magnesium rhodium silicide Mg2Rh3Si (Cmmm, No. 65), (100) surface | r2SCAN | surface energy σ: 1.8 J/m^2
thulium manganese germanide TmMnGe (P-62m, No. 189) | r2SCAN | cell volume per atom: 19 Å^3/atom [observed: volume 19.01 Å³/atom (diffraction)]
vanadium oxide V5O12 (P21/c, No. 14) | r2SCAN+U (remark: the magnetic order is undecided) | net spin moment: 0.1 μB per atom
Ag3SiTe4 (I-42m, No. 121) | r2SCAN+rVV10 | shear modulus G: 9 GPa | Young's modulus: 25 GPa
chalcopyrite MgSnAs2 (I-42d), (103) surface | r2SCAN | surface energy σ: 0.7 J/m^2
KMgPO4·H2O (Pmn21), (011) surface | r2SCAN+rVV10 (remark: may be polar) | surface energy σ: 0.7 J/m^2
niobium nitride Nb5N6 (P63/mcm, No. 193) | PBEsol+DMFT at 600 K | DMFT magnetic-ion character of the band-edge states (lesser of the two edge values, 0 if there is no gap or a broad band defines it): 0.00 %
Zr5CdPb3 intermetallic (P63/mcm, No. 193), (11-22) surface | r2SCAN | surface energy σ: 1.3 J/m^2
ZrCuSn intermetallic (Pnma, No. 62), (010) surface | r2SCAN | vacuum work function: 4.2 eV
Rb3AuGe4 (Pmmn) | HISS | theoretical E_g (HISS): 1.38 eV | theoretical HISS minimum direct gap minus fundamental gap: 0.21 eV
GaSb (gallium antimonide) | r2SCAN+rVV10 | volumetric mass density: 5.59 g/cm^3 | energy of cohesion: 3.12 eV atom⁻¹ [observed: density 5.6137 g/cm³ (single crystal, 298 K), cohesive energy 580 kJ/mol, or 3.01 eV per atom (zinc blende)]
mercury cadmium sulfide Hg2CdS3 (Cc, No. 9) | HSE06 | theoretical band gap: 0.9 eV
ordered In0.5Al0.5BO3 (R-3, No. 148) | r2SCAN | net spin moment: 0.0 μB per atom
orthorhombic antimony sulfide(201) surface | r2SCAN+rVV10 | surface energy σ: 0.3 J/m^2
CaGe2 (P-3m1) | r2SCAN | cell volume per atom: 23 Å^3/atom
Sc3MnNi8 intermetallic (R3m, No. 160) | r2SCAN | net spin moment: 0.5 μB per atom